First-principles data

A-type Y2O3(10-11), 11.1 Å film; r2SCAN meta-GGA; IP: 1.90 eV
B4PAs2Sb [Pmm2], V(P)×, 32-atom cell, from the pure elements; vdW-DF-cx (remark: doubtful: it includes the strain energy of another functional's geometry); formation energy E_f: 5.75 eV
Ni5Ga2Sb(100) [I4/mmm], 3.7 Å film; HSE06 hybrid DFT (remark: doubtful: the average over energy may be far from the value at the Fermi level itself, and can even change the other way); mean density of states in a window of roughly ±0.2 eV centred on EF: 0.344 states/eV per atom
KSO4 [P-1]; MACE-MPA-0 (machine-learned potential) (remark: doubtful: it relaxed to a cell whose proportions differ from the given one's by over 8%); average volume per atom: 16.7 Å³/atom [observed: volume 14.60 Å³/atom (diffraction)]
Hf3Rh2PdAl3(10-10) [P-62m], 12.3 Å film; BEEF-vdW (remark: doubtful: it includes the strain energy of another functional's geometry); γ_surf: 2.15 J m⁻²
kesterite-type Cu2ZnGeS4, Na(Zn), 1 in 4; WC (remark: doubtful: it includes the strain energy of another functional's geometry); substitutional energy: 0.44 eV
Mg2LaZn2Sn2(11-20) [R-3m], 4.7 Å film; HSE06 hybrid DFT; mean density of states in a window of roughly ±0.2 eV centred on EF: 0.430 states/eV per atom
WPd2 [I4/mmm]; r2SCAN-L; mean density of states in a window of roughly ±0.4 eV centred on EF: 0.683 states/eV per atom